We ran r2SCAN+U on NiCoO2 [P4/mmm, #123] and found that its density is 6.60 g/cm³ and its energy above competing phases is 9 meV/atom.
We ran HSE on vanadium(II) oxide [C2/m, #12] and found that its calculated least direct gap is 3.45 eV.
When Na3MnSb2 [I-42d, #122] is calculated with r²SCAN, the volume is 28.6 Å³/atom.
We ran r2SCAN+U on AgMnCl4 [Fdd2, #43] and found that its volume is 22.9 Å³/atom.
We ran r2SCAN+rVV10 on MgSiH2F8 [P-1] (orbitals: F H Mg Si) and found that its calculated excess of a free layer's least direct gap over its band gap is 0.00 eV, its depth of a free layer's highest filled level below the vacuum's is 10.30 eV, its step in the vacuum level across a free layer is 0.00 eV, its calculated excess of a free layer's band gap over the crystal's is 0.41 eV and its net moment of a free layer is 0 μB per nm².
We ran r2SCAN+U+rVV10 on CrMoI2Cl4 [Fdd2, #43] and found that its largest atomic moment is 2.86 μB, its magnetisation is 0.31 T and its lead of parallel spins over the best other order is 6.6 meV per magnetic atom.
We ran r²SCAN on LuMn5Bi6 [R3m] and found that its net moment is 1.66 μB/atom.
When HfPtAl [P6_3mc, #186] is calculated with r²SCAN, the energy of formation is -1.02 eV/atom.
When Hg4OF2 [Cc] is calculated with r2SCAN+rVV10, the energy of formation is -0.90 eV/atom.
We ran r²SCAN on CsCoS2 [Cmcm] and found that its net moment is 0.00 μB/atom.
We ran r2SCAN+rVV10 on Ruddlesden-Popper caesium tetrachlorocadmate and found that its volume is 33.0 Å³/atom. In the lab, it shows a volume of 33.36 Å³/atom (diffraction).
When LiMnF4 [I41md] is calculated with r2SCAN+U, the calculated band gap is 2.05 eV.
When K4Zn3Ga2Sb3 [P-6m2, #187] is calculated with PET-OMAD, Reuss's bound at 300 K (on a structure that the potential relaxed and DFT didn't), the Reuss bulk modulus at 300 K by a learned potential is 20 GPa.
We ran r²SCAN on Pd2CrO5 [C2/m, #12] and found that its net moment is 0.00 μB/atom.
When Lu3Ni [Pnma, #62] is calculated with GGA-PBE, the energy of formation is -0.26 eV/atom.
When Mn5Ga2O8 [I-4] is calculated with r2SCAN+U, the largest atomic moment is 4.05 μB, the magnetisation is 0.00 T and the lead of parallel spins over the best other order is -119.3 meV per magnetic atom.